Computed values

CsCaAt$_{3}$ [P6$_{3}$/mmc] / HSE / calculated largest energy gap near the Fermi level: 3.585 eV / calculated energy of the lowest unoccupied state relative to the highest occupied state: 3.585 eV
cubic Mg$_{2}$Ge / PBE0 / calculated largest energy gap near the Fermi level: 1.151 eV / calculated energy of the lowest unoccupied state relative to the highest occupied state: 1.151 eV [observed: band gap 0.74 eV (extrapolated to 0 K)]
TiSiC$_{2}$ [P$\bar{4}$m2], P$_{\mathrm{C}}$, doped with 6.25% phosphorus / HSE / calculated largest energy gap near the Fermi level: 1.397 eV / calculated energy of the lowest unoccupied state relative to the highest occupied state: 0.000 eV
Cs$_{2}$RbAsF$_{6}$ [Fm$\bar{3}$m] / AM05 / calculated largest energy gap near the Fermi level: 4.493 eV / calculated energy of the lowest unoccupied state relative to the highest occupied state: 4.493 eV
LiAcSbH [P3m1], V$_{\mathrm{Sb}}^{0}$, 32-atom supercell / HSE / calculated largest energy gap near the Fermi level: 0.949 eV / calculated energy of the lowest unoccupied state relative to the highest occupied state: 0.000 eV
GeBi$_{2}$Te$_{4}$ [R$\bar{3}$m], Pd$_{\mathrm{Ge}}$, 1-in-4 replacement / GGA-PBEsol / calculated largest energy gap near the Fermi level: 0.287 eV / calculated energy of the lowest unoccupied state relative to the highest occupied state: 0.000 eV [observed: undoped GeBi2Te4 (R-3m): band gap 0.2 eV (0 K)]
Ge$_{11}$C [C2] / HSE / calculated largest energy gap near the Fermi level: 0.546 eV / calculated energy of the lowest unoccupied state relative to the highest occupied state: 0.546 eV
GaAl5As3Sb3 [P3m1] / r²SCAN / calculated largest energy gap near the Fermi level: 0.358 eV / calculated energy of the lowest unoccupied state relative to the highest occupied state: 0.358 eV
Cs$_{4}$In$_{2}$S$_{5}$ [P$\bar{1}$], Tl$_{\mathrm{Cs}}$ (4-fold site), 1-in-16 replacement / LC-ωPBE+SOC (remark: doubtful: the k-points may have missed a band edge, or a crossing of bands) / calculated largest energy gap near the Fermi level: 8.146 eV / calculated energy of the lowest unoccupied state relative to the highest occupied state: 8.146 eV
AgCN$_{4}$H$_{4}$ [P$\bar{1}$], V$_{\mathrm{H}}^{0}$ (site 3 of 4), 40-atom supercell / HSE06+D3(BJ) / calculated largest energy gap near the Fermi level: 2.905 eV / calculated energy of the lowest unoccupied state relative to the highest occupied state: 2.905 eV / total spin moment m$_{s}$ of the cell: 1 μB
SrPbTi$_{2}$O$_{6}$ [C2/m], V$_{\mathrm{O}}^{0}$ (site 6 of 6), 40-atom supercell / HISS / calculated largest energy gap near the Fermi level: 2.203 eV / calculated energy of the lowest unoccupied state relative to the highest occupied state: 1.981 eV [observed: Pb0.5Sr0.5TiO3 (alloy): optical gap 3.55 eV (film)]
Tl$_{2}$Hg$_{3}$Se$_{4}$ [C2/c] / DD-RSH-CAM / calculated largest energy gap near the Fermi level: 2.006 eV / calculated energy of the lowest unoccupied state relative to the highest occupied state: 2.006 eV [observed: optical gap 1.57 eV (at an unstated temperature)]
CdAlSbSe [R3m] / rVV10 / calculated largest energy gap near the Fermi level: 0.325 eV / calculated energy of the lowest unoccupied state relative to the highest occupied state: 0.325 eV
wolframite-type InVO$_{4}$, Bi$_{\mathrm{In}}$, 1-in-4 replacement / TM / calculated largest energy gap near the Fermi level: 1.478 eV / calculated energy of the lowest unoccupied state relative to the highest occupied state: 1.478 eV
BaScAuS$_{3}$ [P2$_{1}$/m], V$_{\mathrm{Au}}^{0}$, 48-atom supercell / r²SCAN / calculated largest energy gap near the Fermi level: 0.494 eV / calculated energy of the lowest unoccupied state relative to the highest occupied state: 0.000 eV
Al$_{3}$BP$_{3}$As [Pmm2], Se$_{\mathrm{As}}$, 1-in-4 replacement / GGA-PBEsol / calculated largest energy gap near the Fermi level: 0.511 eV / calculated energy of the lowest unoccupied state relative to the highest occupied state: 0.000 eV
InNbO$_{4}$ [P2/c], Cd$_{\mathrm{In}}$, 1-in-4 replacement / HSE12 / calculated largest energy gap near the Fermi level: 4.495 eV / calculated energy of the lowest unoccupied state relative to the highest occupied state: 0.000 eV / total spin moment m$_{s}$ of the cell: 1 μB / maximum site-projected spin moment: 0.221 μB
ordered In$_{0.5}$Al$_{1.5}$BAs$_{3}$ [P1], Ga$_{\mathrm{B}}$ (site 1 of 2), 1-in-8 replacement / HSE / calculated largest energy gap near the Fermi level: 0.682 eV / calculated energy of the lowest unoccupied state relative to the highest occupied state: 0.682 eV
ordered Mg$_{0.25}$Zn$_{0.75}$S [Pmm2] / HSE / calculated largest energy gap near the Fermi level: 3.525 eV / calculated energy of the lowest unoccupied state relative to the highest occupied state: 3.525 eV [observed: Mg0.25Zn0.75S (alloy, P63mc): band gap 3.95 eV (film, 300 K, optical transmission)]
GdBi$_{2}$O$_{4}$Cl [P4/mmm], Sn$_{\mathrm{Bi}}$, 12.5% Sn doping, -3% biaxial strain in the (001) plane / DD-r2SCANH (remark: doubtful) / calculated largest energy gap near the Fermi level: 2.045 eV [observed: undoped GdBi2O4Cl (P4/mmm): band gap 2.34 eV (powder, diffuse reflectance)]
B20 RuSi, Pt$_{\mathrm{Si}}$, 1-in-16 replacement / HSE / calculated largest energy gap near the Fermi level: 0.207 eV / calculated energy of the lowest unoccupied state relative to the highest occupied state: 0.207 eV [observed: undoped RuSi (P213): band gap 0.31 eV (activated resistivity)]
Zn$_{3}$Si$_{3}$WO$_{12}$ [R3], Ga$_{\mathrm{Si}}$, 1-in-6 replacement / GGA-PBEsol (remark: doubtful) / calculated largest energy gap near the Fermi level: 2.800 eV
Ga$_{7}$P$_{3}$As$_{4}$ [R3], Te$_{\mathrm{As}}$ (site 2 of 2), 1-in-8 replacement / HSE / calculated largest energy gap near the Fermi level: 1.713 eV / calculated energy of the lowest unoccupied state relative to the highest occupied state: 0.000 eV
ordered In$_{0.6}$Al$_{0.4}$N [I$\bar{4}$m2], V$_{\mathrm{N}}^{0}$ (site 2 of 3), 50-atom supercell / HSE / calculated largest energy gap near the Fermi level: 2.234 eV / calculated energy of the lowest unoccupied state relative to the highest occupied state: 0.000 eV [observed: In0.6Al0.4N (alloy, P63mc): optical gap 2.3 eV (film, 298 K, apparent gap, high residual carrier concentration, optical transmittance)]
two-layer pseudowollastonite (CaSiO$_{3}$), Sn$_{\mathrm{Si}}$ (site 1 of 2), 1-in-6 replacement / RS-DDH / calculated largest energy gap near the Fermi level: 6.938 eV / calculated energy of the lowest unoccupied state relative to the highest occupied state: 6.938 eV
rinneite Cl6FeK3Na, rubidium-for-potassium substitution, site fraction 1/12 / HSE (remark: doubtful: the cells may differ in a second way, such as a distortion that only some of them made, so their differences needn't come from the stated change) / calculated largest energy gap near the Fermi level: 3.898 eV / calculated energy of the lowest unoccupied state relative to the highest occupied state: 3.898 eV
ordered W$_{0.8}$Mo$_{0.2}$S$_{2}$ [R3m], V$_{\mathrm{W}}^{0}$ (site 4 of 4), 45-atom supercell / HSE06+D3(BJ) / calculated largest energy gap near the Fermi level: 0.423 eV / calculated energy of the lowest unoccupied state relative to the highest occupied state: 0.423 eV
ordered InCl$_{0.25}$I$_{0.75}$ [Cmmm], Zn$_{\mathrm{In}}$ (next to 1 Cl and 5 I), 1-in-16 replacement / vdW-DF2 (remark: doubtful: the cells may differ in a second way, such as a distortion that only some of them made, so their differences needn't come from the stated change) / calculated largest energy gap near the Fermi level: 0.533 eV / calculated energy of the lowest unoccupied state relative to the highest occupied state: 0.000 eV
ordered Cd$_{0.6}$Hg$_{0.4}$Se$_{0.4}$Te$_{0.6}$ [Cm] / evGW@r2SCAN / calculated largest energy gap near the Fermi level: 0.474 eV / calculated energy of the lowest unoccupied state relative to the highest occupied state: 0.474 eV
CaV$_{2}$O$_{6}$ [C2/m], Re$_{\mathrm{V}}$, doped with 16.7% rhenium / HSE / calculated largest energy gap near the Fermi level: 1.523 eV / calculated energy of the lowest unoccupied state relative to the highest occupied state: 1.253 eV / maximum site-projected spin moment: 0.638 μB
Cd$_{6}$S$_{4}$SeTe [P3m1], V$_{\mathrm{Cd}}^{0}$ (site 4 of 6), 36-atom supercell / TM (remark: doubtful: the moment doesn't fit the electron count, so bands are partly filled on this k-mesh) / calculated largest energy gap near the Fermi level: 0.598 eV / calculated energy of the lowest unoccupied state relative to the highest occupied state: 0.000 eV
YCuW2O8 [P2/c], La substituting for Y, 1 in 4 / HSE (remark: doubtful: the cell isn't fully relaxed) / calculated largest energy gap near the Fermi level: 2.435 eV / calculated energy of the lowest unoccupied state relative to the highest occupied state: 2.435 eV